DFT results

| Formula | Space group | System | Functional | Remark | Total (electronic + ionic) dielectric constant | measured |
|---|---|---|---|---|---|---|
| BSiPN4 | R3 | +1.5% biaxial strain in the (10-10) plane | r2SCAN+D4 | - | 6.4 | - |
| Sr2PtO4 | Cmmm | on the lattice of Ca2PtO4 | GGA-PBEsol | doubtful | 12.5 | - |
| AlGa2P2Sb | Cm | +2% biaxial strain in the (100) plane, other dimensions held | GGA-PBEsol | doubtful | 14.5 | - |
| NaAg2ScCl6 | R-3 | -1% uniaxial strain along [1-100] | GGA-PBEsol | - | 9.9 | - |
| barium hexafluoroplumbate(IV) | R-3 | +6.75% shear strain between [1-100] and [0001] | r2SCAN meta-GGA | - | 9.9 | - |
| InAl3Ga2N6 | Cm | +3% biaxial strain in the (001) plane, other dimensions held | r2SCAN meta-GGA | - | 10.5 | - |
| RbNaMgO2 | C2/c | at 5 GPa | r2SCAN meta-GGA | - | 8.9 | - |
| Zr4Rh4AsP3 | P-43m | - | GGA-PBEsol | - | 22.1 | - |
| Ba2SrMgS4 | P2/m | - | GGA-PBEsol | - | 28.7 | - |
| FrYTe2 | P63/mmc | - | r2SCAN meta-GGA | - | 11.8 | - |
| rock-salt strontia | - | -0.8% biaxial strain in the (001) plane | DFT-LDA | - | 17.9 | unstrained SrO (Fm-3m): static permittivity 13.3 (273 K, dielectric measurement at 2 MHz) |
| Cu2ZnHfS4 | I-42m | - | GGA-PBEsol | doubtful | 11.1 | - |
| lanthanum copper oxytelluride | P4/nmm | on the lattice of AcCuOTe | GGA-PBEsol | doubtful | 25.5 | - |
| BaSrAg2S2Se | Cm | - | r2SCAN meta-GGA | - | 12.1 | - |
| LuSeF | Cmcm | - | r2SCAN meta-GGA | - | 12.3 | - |
| ordered Cs0.5Rb0.5KZnO2 | Amm2 | - | GGA-PBEsol | - | 9.3 | - |
| SnZrF6 | R-3 | - | r2SCAN meta-GGA | - | 15.0 | - |
| CsLiTeO4 | F-43m | - | r2SCAN meta-GGA | - | 8.6 | - |
| Ca3AsBr3 | Pm-3m | - | r2SCAN meta-GGA | - | 9.9 | - |
| MgGa2HfO6 | R3 | -1.2% uniaxial strain along [11-20] | GGA-PBEsol | - | 15.7 | - |
| BiGaS3 | P21/m | - | GGA-PBEsol | - | 17.9 | - |
| CsLiSnBr5Cl | P1 | - | GGA-PBEsol | - | 6.7 | - |
| In2GaAlO6 | P-6m2 | - | GGA-PBEsol | - | 11.4 | - |
| Ruddlesden–Popper antiperovskite Li7O2Br3 | - | - | r2SCAN meta-GGA | - | 12.2 | - |
| ordered Sc0.25In0.5Al0.25N | R3m | - | GGA-PBEsol | - | 34.5 | - |
| BaMgSe2 | Pmmn | - | GGA-PBEsol | - | 14.8 | - |
| ordered Rb0.5Li0.5IO3 | Pm | - | GGA-PBEsol | - | 6.4 | - |
| Sr2ScAgO4 | P4/mmm | - | GGA-PBEsol | - | 32.3 | - |
| NaAuBaTeSe | P2 | - | r2SCAN meta-GGA | - | 11.1 | - |
| K2Mg3GeP4 | C222 | - | r2SCAN meta-GGA | - | 13.3 | - |
| BaHOAt | C2/m | - | GGA-PBEsol | - | 8.0 | - |
| SrLiAs | P-6m2 | - | GGA-PBEsol | doubtful | 20.8 | - |